DFT results

crystal, space group, experimental value, theory, remark, formation energy [eV per atom]
CsCaClBr₂, #63, -, PBEsol, -, -2.20
Ni₃Ag₂Cu₂, #12, -, r2SCAN, doubtful, 0.22
Zr₄SnC₂Se, #187, -, vdW-DF3-opt2, -, -1.10
Ni₂BiSbO₈, #44, -, LDA, doubtful: it includes the strain energy of another functional's geometry, -1.01
LaSb, F-43m, "LaSb (Fm-3m): formation enthalpy = -261.1 kJ/mol (300 K, direct-reaction isoperibol calorimetry)", RPA@r2SCAN, -, -0.74
GePb₃, #59, -, TPSS, doubtful: it includes the strain energy of another functional's geometry, 0.35
GeGa₄STe₆, #164, -, OFR2, doubtful: it includes the strain energy of another functional's geometry, -0.19
InGa₃AlSb₅, #8, -, PET-MAD-S 1.6 (machine-learned potential), -, -0.23